Simulation summary

r²SCAN run on monoclinic La2NiGa (P2_1/m, #11), interstitial Be (remark: with one Ni atom pushed out of its site, with the framework broken) finished: binding energy of an extra beryllium atom to the host lattice = -0.66 eV
r2SCAN+rVV10 run on rhombohedral Ba2Ni2Si (R-3m, #166) finished: ΔEf = -0.35 eV per atom
r2SCAN+rVV10 run on ErVO4 (I41/a) finished: V/N = 11.4 Å³ per atom [experimental value: ErVO4 (I41/amd): volume = 13.17 Å³/atom (diffraction)]
r2SCAN+D4 run on hexagonal molybdenum ditelluride(0001) finished: E_surf = 0.16 J m-2
r2SCAN+rVV10 run on tetragonal AgMg2GaTe4 (I-42m, #121) finished: calculated Eg = 1.75 eV
r²SCAN run on orthorhombic PbIn2O5(100) (Cmcm, #63) finished: E_surf = 0.81 J m-2
r²SCAN run on triclinic In16O23 (P1, #1), NSP calculation finished: V/N = 13.4 Å³ per atom
r2SCAN+rVV10 run on cubic MoAl12 (Im-3, #204) finished: particle elongation (Gibbs–Wulff construction) = 1, flatness of the Wulff construction = 1, dominant facet family's share of the equilibrium crystal shape (ECS) area = 49 %, mean specific surface energy of the Wulff polyhedron = 1.39 J m-2, formation energy of a 5 nm nanoparticle = 0.074 eV per atom, equilibrium morphology sphericity = 0.97
r²SCAN run on monoclinic La3Os2O10 (C2/m, #12) finished: ΔEf = -2.54 eV per atom
r²SCAN run on trigonal YSc2N3(10-12) (P-3m1, #164) finished: ionization energy = 3.46 eV
r²SCAN run on tetragonal Sc4SbTe3 (I4/mmm, #139) finished: particle elongation (Gibbs–Wulff construction) = 1, flatness of the Wulff construction = 1.134, dominant facet family's share of the equilibrium crystal shape (ECS) area = 64 %, mean specific surface energy of the Wulff polyhedron = 0.44 J m-2, formation energy of a 5 nm nanoparticle = -1.151 eV per atom
RPBE run on Zr5BN4 (I4/m), (001) surface, slab: large finished: DFT (RPBE) adsorption energy for F* = -1.728 eV
r2SCAN+U run on Rb2VO3 (Cmcm) finished: density = 4.39 g cm⁻³, E_hull (compound itself excluded from the hull) = 20 meV per atom
r²SCAN run on tetragonal Zr2MoN2 (P4/nmm, #129) finished: density = 7.88 g cm⁻³, E_hull (compound itself excluded from the hull) = 2 meV per atom, cohesive energy of the solid = 6.88 eV per atom, density of states at the Fermi energy = 0.22 per eV per atom
r2SCAN+rVV10 run on rhombohedral IrAl31Sb8As24 (R3m, #160) finished: maximum local moment m_max = 0.63 μB, magnetisation μ0M = 0.00 T, FM stabilisation energy against the most favourable competing order = -14 meV per magnetic atom
HSE run on rhombohedral Sc8In7HfF48 (R-3, #148) finished: calculated Eg = 1.51 eV
HSEsol run on cubic Hg27S26Cl (F-43m, #216) finished: V/N = 25.3 Å³ per atom
HSE06, as a correction to r2SCAN+rVV10 run on HfZrO4 (P21/c), (11-1) surface finished: ionisation potential at the HSE06 level = 8.44 eV, hybrid-functional (HSE06) electron affinity at the most stable facet = 3.05 eV
the study of adsorption in HSE06 (starting from r2SCAN+rVV10's structures) run on CuNi(CN)4 (Cmcm), (001) surface finished: CO adsorption energy (HSE06) = -0.06 eV
r²SCAN run on TiMn2Al5 (I4/mmm), (114) surface finished: r2SCAN-calculated chlorine adsorption energy ΔE_Cl = -1.525 eV
r²SCAN run on cubic BiMg2O4(311) (Fd-3m, #227) finished: ionization energy = 4.73 eV
r2SCAN+U run on triclinic CrTi7F24 (P-1, #2) (remark: the magnetic order is undecided) finished: maximum local moment m_max = 2.46 μB, magnetisation μ0M = 0.27 T
r²SCAN run on cubic GdTaRu2 (Fm-3m, #225) (remark: the magnetic order is undecided) finished: maximum local moment m_max = 7.02 μB, magnetisation μ0M = 1.17 T, abs(P(EF)) = 19 %, FM stabilisation energy against the most favourable competing order = 4 meV per magnetic atom
r2SCAN+U run on Y2MoO5 (Pnma) (remark: the magnetic order is undecided) finished: magnetic moment per atom = 0.25 μB/atom
HSE run on olivine manganese orthogermanate finished: calculated minimum direct band gap = 2.86 eV, calculated band gap with SOC = 2.84 eV
r2SCAN+rVV10 run on rhombohedral HoInS2 (R-3m, #166) finished: shear modulus = 28 GPa, Young's modulus E = 71 GPa
GW (G0W0 from HSE06) run on tetragonal Cu2CrSe4 (P-42m, #111), start: HSE06 finished: calculated Eg = 0.84 eV
HSE run on orthorhombic CdZn2Se2S (Cmc2_1, #36) finished: calculated minimum direct band gap = 2.37 eV, calculated band gap with SOC = 2.28 eV
r²SCAN run on cubic LaPt3 (Pm-3m, #221) finished: shear modulus = 49 GPa, Young's modulus E = 134 GPa
r2SCAN+rVV10 run on hexagonal ordered Cs0.75K0.25 (P6_3/mmc, #194) finished: incompressibility = 2 GPa
r²SCAN run on rhombohedral SrCaN (R3m, #160) finished: incompressibility = 31 GPa
r²SCAN run on orthorhombic NbCuAl (Amm2, #38) finished: density = 6.98 g cm⁻³, E_hull (compound itself excluded from the hull) = 35 meV per atom, cohesive energy of the solid = 4.97 eV per atom, density of states at the Fermi energy = 0.46 per eV per atom